Calculations on β-NiAl (under 5 GPa pressure) with r2SCAN yield a mean density of states in a window of roughly ±0.2 eV centred on E$_F$ of 0.390 states/eV per atom and a mean carrier speed at the Fermi energy of 7.661 10⁵ m/s.

Measurements on unstrained ZnS (zincblende, F-43m) find a band gap of 3.8 eV (direct). With PBEsol, we obtain for sphalerite (ZnS) ((001) biaxial strain, ε$_∥$ = +3%, ε$_⊥$ = 0) a theoretical smallest direct gap of 1.778 eV.

Calculations on TiRhAl$_2$ [P4/mmm, No. 123] with PBE yield an atomic volume of 15.1 Å^3/atom.

Calculations on Ti$_3$HfCN$_3$ [P4mm, No. 99] with SevenNet-0 (machine-learned potential) yield a lowest zone-center optical phonon frequency (negative if imaginary) of 99.34 cm⁻¹.

Calculations on cubic InP [F$\bar{4}$3m, No. 216] (uniaxial strain ε = +0.75% along [001]) with PBEsol yield an E$_{strained}$ − E$_{unstrained}$ of 0.251 meV atom⁻¹ and a uniaxial stress (tension positive) of 0.436 GPa.

Calculations on NiCuRu [P3m1, No. 156] with PBEsol yield a theoretical electronic band gap of 0.00 eV.

With HSEsol, we obtain for ScGaN$_2$ [P$\bar{4}$m2, No. 115] (using the ScAlN$_2$ cell parameters) a theoretical smallest direct gap of 4.265 eV.

With PET-OMAD-S (machine-learned potential), we obtain for LaPdPb$_2$ [P4/mmm, No. 123] a formation energy per atom of -0.45 eV/atom.

With LDA, we obtain for ScAlN$_2$ [R$\bar{3}$m, No. 166] a theoretical smallest direct gap of 2.455 eV.

In the lab, SiO2 (P41212) at ambient pressure shows a volume of 14.27 Å³/atom (diffraction). Calculations on alpha-cristobalite SiO$_2$ [P4$_1$2$_1$2, No. 92] (under 1.5 GPa pressure) with PBEsol yield an atomic volume of 13.5 Å^3/atom.

When unstrained Rb (Im-3m) is measured, the volume is 87.10 Å³/atom (5 K, diffraction). Calculations on Rb [Im-3m] (+0.8% biaxial strain in the (111) plane) with vdW-DF-cx yield an atomic volume of 72.9 Å^3/atom.

Experimentally, BaFI (P4/nmm) has a bulk modulus of 36 GPa (powder, high-pressure X-ray diffraction). Calculations on PbFCl-type BaFI with PBEsol yield a bulk modulus B$_0$ of 34 GPa.

Calculations on TiVCN [P3m1] with r2SCAN yield a formation energy per atom of -1.08 eV/atom.

In the lab, unstrained SnO2 (rutile, P42/mnm) shows an electron mass of 0.24 m_e. With PBEsol+SOC, we obtain for rutile SnO$_2$ [P4$_2$/mnm, No. 136] (under biaxial strain of -1% in the (001) plane) a conduction-band effective mass of 0.18 m0.

Experimentally, unstrained ZnSe (F-43m) has a band gap of 2.82 eV. Calculations on zinc-blende ZnSe [F$\bar{4}$3m, No. 216] ((001) biaxial strain, ε$_∥$ = -2.4%, ε$_⊥$ = 0) with GW (G0W0@PBE) yield a theoretical electronic band gap of 2.60 eV.

With PBEsol, we obtain for rutile RuO$_2$ a ρλ along the c-axis of 10.84 10⁻¹⁶ Ω m².